At the PBEsol+D3(BJ) level, antiperovskite Ca3BiN (Pm-3m) shows a calculated smallest direct gap of 0.275 eV.
According to HSE06@PBE, Bi3SbSe3Te3 (#8) (+1% biaxial strain in the (001) plane) has a calculated band gap of 0.9 eV.
In the lab, Fe3Ge (P63/mmc) shows a volume of 12.21 Å³/atom (diffraction). According to r²SCAN, Fe3Ge (#221) (remark: doubtful) has a volume of 12 Å³/atom.
At the PBEsol level, Ta2GeTe (#44) (+1.5% biaxial strain in the (010) plane) shows a lattice constant a of 3.579 Å, a lattice constant b of 3.560 Å, a lattice constant c of 12.09 Å, a density of 12.12 g/cm³, a mean distance to the nearest neighbour of 2.662 Å and a shortest distance from Ge to its first shell of neighbours of 2.607 Å.
At the r²SCAN level, Pt2SeTe3 (#1) shows a density of states within about 0.4 eV of the Fermi level of 0.306 states/eV per atom.
At the PBEsol level, SrMgFeH6 (#216) shows a Poisson's ratio (Hill average) of 0.342, a longitudinal speed of sound in a polycrystal of 5.179 km/s, a transverse speed of sound in a polycrystal of 2.536 km/s and an elastic Debye temperature of 405.8 K.
At the PET-OMAD-S (machine-learned potential) level, TaNbO5 (#26) shows a volume of 18 Å³/atom.
According to vdW-DF-cx, Cd3ZnTe2Se2 (#38) (-2.4% uniaxial strain along [001]) has a hole mass (harmonic mean over directions) of 0.178 m_e, an energy relative to the unstrained cell of 1.052 meV/atom and a uniaxial stress, positive in tension of -0.470 GPa.
According to PBE+D3(BJ), AlGa3As4 (Cm) (Cm order with 46% unlike pairs) (remark: doubtful: it includes the strain energy of another functional's geometry) has an energy relative to the Cm order with 42% unlike pairs of 0.312 meV/atom.
At the PBE level, Bi2CuO4 (#139) (on the lattice of Gd2CuO4) shows a mean distance to the nearest neighbour of 2.162 Å and a mean distance from the Bi site to its 4 nearest neighbours of 2.317 Å.
At the SevenNet-0 (machine-learned potential) level, MgSnZn2O4 (#12) (at 8 GPa) shows a volume of 11 Å³/atom.
As measured, Si (Ia-3) has a bulk modulus of 117 GPa (Si-III (bc8), pressure derivative fixed at 5, compression). At the vdW-DF-C09 level, Si-III shows a bulk modulus of 85 GPa.
Experimentally, AlAs (F-43m) has an electron mass of 0.35 m_e (density-of-states, approximate). At the PBE level, wurtzite AlAs (remark: doubtful) shows an electron effective mass of 0.32 m_e.
In the lab, Ta5B6 (Cmmm) shows a volume of 10.61 Å³/atom (diffraction). According to r²SCAN, Ta5B6 (Cmmm) has a volume of 11 Å³/atom.
As measured, GaP (F-43m) has a volume of 20.24 Å³/atom (diffraction). At the PET-OMAD-S (machine-learned potential) level, GaP shows a volume of 20 Å³/atom.
According to PBEsol, SrTiO3 (R3m) (remark: doubtful: it includes the strain energy of another functional's geometry) has an energy relative to the Pm-3m structure of 0.29 meV/atom.
At the PBE level, ErNi9Ge2 (#141) shows a formation energy of -0.3 eV/atom.
According to PBEsol, LaLuO3 (#156) has an electron effective mass of 1.11 m_e.
According to PBEsol, LaZn2SnAs (#129) has a density of states within about 0.2 eV of the Fermi level of 0.348 states/eV per atom.
According to r2SCAN+D3(BJ), FeOCl-type ZrNBr (-1.6% biaxial strain in the (001) plane) has a calculated band gap of 2.4 eV.
At the HSE06@PBE level, HBr phase III (#36) shows a calculated band gap of 5.9 eV.
When ZnS (F-43m) is measured, the highest zone-centre phonon is 277 cm⁻¹ (Raman scattering at room temperature). According to CHGNet 0.3.0 (machine-learned potential), 4H-ZnS (#186) (remark: without LO-TO splitting) has a highest zone-center phonon of 275 cm-1.
As measured, unstrained InN (zincblende, F-43m) has a band gap of 0.61 eV (direct). At the HSEsol level, zinc-blende InN (+2% uniaxial strain along [111], other dimensions held) shows a calculated band gap of 0.2 eV.
At the PBEsol level, SnSeTe (#187) shows a density of states within about 0.2 eV of the Fermi level of 0.571 states/eV per atom.